{"compound": "Co4PtNi", "space_group": "P6/mmm, no. 191", "system": "3 GPa", "method": "MS-B86bl", "density of states N(E) averaged over approximately E_F ± 0.2 eV [states/eV per atom]": 0.732, "spin polarization near the Fermi level [%]": -62.03, "maximum site-projected spin moment [Bohr magnetons]": 1.987}
{"compound": "Ba2CaSnSe3S", "space_group": "Pm, no. 6", "method": "DFT (r2SCAN)", "remark": "without LO-TO splitting", "highest-frequency Γ mode without LO–TO splitting [1/cm]": 196}
{"compound": "Cd2HfO4", "space_group": "C2/m, no. 12", "method": "SevenNet-l3i5+D3(BJ) (machine-learned potential)", "enthalpy of formation [eV/atom]": -2.08}
{"compound": "Li2AgAuS2", "space_group": "C2/m, no. 12", "method": "SevenNet-0+D3(BJ) (machine-learned potential)", "average volume per atom [A^3/atom]": 18.2}
{"compound": "Sn7Si9", "space_group": "R3m, no. 160", "system": "at the lattice parameters of Ge7Si9", "method": "DFT (r2SCAN)", "⟨d_NN⟩ [angstrom]": 2.351, "mean distance between the tin site and the 4 closest atoms [angstrom]": 2.515}
{"compound": "NbRuAs", "space_group": "F-43m, no. 216", "method": "DFT-PBEsol", "theoretical band gap [eV]": 0.28}
{"compound": "CaZn2Ge2", "space_group": "C2/m, no. 12", "method": "DFT (r2SCAN)", "remark": "doubtful", "ħω_p (directional average) [eV]": 1.698}
{"compound": "Sc2IrAg", "space_group": "Fm-3m, no. 225", "method": "DFT (r2SCAN)", "remark": "without LO-TO splitting", "highest-frequency Γ mode without LO–TO splitting [1/cm]": 256}
{"compound": "YScIn2N4", "space_group": "P4/mmm, no. 123", "system": "(001) biaxial strain, ε = +3.6%", "method": "DFT (r2SCAN)", "remark": "without LO-TO splitting", "highest-frequency Γ mode without LO–TO splitting [1/cm]": 554}
{"compound": "Ca3Cd", "space_group": "Pm-3m, no. 221", "method": "r2SCAN+SOC", "remark": "doubtful", "mean Fermi velocity ⟨v_F⟩ [10⁵ m/s]": 3.200}
{"compound": "BeZnSe2", "space_group": "Pna2_1, no. 33", "method": "DFT-PBEsol", "lowest ω_opt(Γ) (< 0 if imaginary) [1/cm]": 65.89, "average ε_∞": 6.683, "orientationally averaged refractive index in the long-wavelength limit": 2.585}
{"compound": "Sc2RuIr", "space_group": "P4/mmm, no. 123", "method": "PBEsol+DMFT", "long-time d-shell moment in the paramagnet (maximum over sites) [Bohr magnetons]": 0.061, "largest instantaneous d-shell moment m_inst [Bohr magnetons]": 1.421, "quasiparticle mass enhancement 1/Z": 1.041}
{"compound": "hexagonal GeSb4Te7", "system": "+0.75% [11-20] uniaxial strain", "method": "r2SCAN+rVV10", "cell parameter a [angstrom]": 4.272, "cell length c [angstrom]": 23.99, "mass density [g/cm^3]": 6.332, "⟨d_NN⟩ [angstrom]": 3.005, "shortest Sb–neighbor distance in the first coordination shell [angstrom]": 2.992, "maximum distance from Sb to its first-shell neighbors [angstrom]": 3.178, "experiment": "unstrained GeSb4Te7 (hexagonal layered 12-layer stack, P-3m1): a = 4.24, c = 23.8 Å (powder X-ray diffraction); unstrained GeSb4Te7 (trigonal, P-3m1): density = 6.503 g/cm³ (calculated from lattice parameters)"}
{"compound": "BiP3O4F4", "space_group": "P1, no. 1", "method": "r2SCAN+D3(BJ)", "remark": "doubtful", "directionally averaged hole effective mass (harmonic mean) [mₑ]": 1.905}
{"compound": "LaAgO3", "space_group": "Ama2, no. 40", "method": "DFT-PBEsol", "average volume per atom [A^3/atom]": 14.7}
{"compound": "Ag2CdThTe4", "space_group": "P2/m, no. 10", "method": "DFT-PBEsol", "average volume per atom [A^3/atom]": 27.8}
{"compound": "BaRuAs", "space_group": "P4/nmm, no. 129", "method": "PBEsol+DMFT", "long-time d-shell moment in the paramagnet (maximum over sites) [Bohr magnetons]": 0.048, "largest instantaneous d-shell moment m_inst [Bohr magnetons]": 1.452, "quasiparticle mass enhancement 1/Z": 1.059}
{"compound": "TaRu5Si4", "space_group": "P4/mmm, no. 123", "system": "(110) biaxial strain, ε = -1.5%", "method": "hybrid DFT (HSE06)", "average volume per atom [A^3/atom]": 12.7}
{"compound": "CdZnSi2SbP3", "space_group": "P1, no. 1", "system": "8 GPa", "method": "DFT (LDA)", "remark": "without LO-TO splitting", "highest-frequency Γ mode without LO–TO splitting [1/cm]": 536}
{"compound": "KZnSH", "space_group": "R-3m, no. 166", "method": "DFT (r2SCAN)", "lowest ω_opt(Γ) (< 0 if imaginary) [1/cm]": 61.44, "average ε_∞": 3.917, "orientationally averaged refractive index in the long-wavelength limit": 1.979, "linear birefringence (e-ray index minus o-ray index)": -0.183}
{"compound": "HfZrWC2", "space_group": "R3m, no. 160", "method": "hybrid DFT (HSE06)", "average volume per atom [A^3/atom]": 13.6}
{"compound": "BaSrTeBr2", "space_group": "P2/m", "method": "PBEsol+D3(BJ)", "average volume per atom [A^3/atom]": 36.2}
{"compound": "SrLaCuGa", "space_group": "F-43m, no. 216", "method": "MS2", "density of states N(E) averaged over approximately E_F ± 0.2 eV [states/eV per atom]": 0.691, "mean Fermi velocity ⟨v_F⟩ [10⁵ m/s]": 4.458}
{"compound": "Ir3Mg", "space_group": "Cmmm, no. 65", "system": "at the lattice parameters of Ir3Zn", "method": "DFT-PBEsol", "theoretical band gap [eV]": 0.00}
{"compound": "Ag2Co5", "space_group": "I4/mmm, no. 139", "method": "MACE-MPA-0 (machine-learned potential)", "elastic tensor component C44 [GPa]": 58.67, "Poisson's ratio from the Hill-averaged bulk and shear moduli": 0.346, "polycrystalline longitudinal sound velocity [km s⁻¹]": 4.519, "aggregate shear-wave velocity V_S [km s⁻¹]": 2.190, "θ_D from elastic constants [K]": 311.6}
{"compound": "Nb4CuAgAl6", "space_group": "C2/m, no. 12", "method": "DFT-PBEsol", "density of states N(E) averaged over approximately E_F ± 0.4 eV [states/eV per atom]": 0.460, "G_H [GPa]": 76.89, "E_Hill [GPa]": 196.2, "Poisson's ratio from the Hill-averaged bulk and shear moduli": 0.276, "polycrystalline longitudinal sound velocity [km s⁻¹]": 6.334, "aggregate shear-wave velocity V_S [km s⁻¹]": 3.525}
{"compound": "CsNa2P", "space_group": "R3m, no. 160", "method": "MS-B86bl", "CBM effective mass [mₑ]": 0.16}
{"compound": "MgNbVO2F8", "space_group": "Cm, no. 8", "system": "+3.6% [100] uniaxial strain", "method": "r2SCAN+D3(BJ)", "average volume per atom [A^3/atom]": 15.0}
{"compound": "hexagonal La2O3", "space_group": "P-3m1", "system": "+3% uniaxial strain along [11-20]", "method": "DFT-PBEsol", "remark": "without LO-TO splitting", "highest-frequency Γ mode without LO–TO splitting [1/cm]": 439, "experiment": "unstrained La2O3 (P-3m1): highest zone-centre phonon = 408 cm⁻¹ (single crystal, Raman spectroscopy)"}
{"compound": "CdSnSb2", "space_group": "I-42d", "system": "-2.4% biaxial strain in the (100) plane", "method": "hybrid DFT (HSE06)", "average volume per atom [A^3/atom]": 33.9}
{"compound": "RbLiSnCl6", "space_group": "P312, no. 149", "system": "(0001) biaxial strain, ε = +1.6%", "method": "DFT-PBEsol", "lowest ω_opt(Γ) (< 0 if imaginary) [1/cm]": 41.58}
{"compound": "Sc2Zr2CoNiZn2", "space_group": "I4mm, no. 107", "method": "PET-OMat-S (machine-learned potential)", "G_H [GPa]": 38.46, "E_Hill [GPa]": 102.0, "maximum zone-centre vibrational frequency of the computational cell [1/cm]": 241.9, "energy relative to the composition-weighted average of ScZrCoZn and ScZrNiZn in their P4mm forms [meV/atom]": -3.148, "Poisson's ratio from the Hill-averaged bulk and shear moduli": 0.326, "polycrystalline longitudinal sound velocity [km s⁻¹]": 4.884}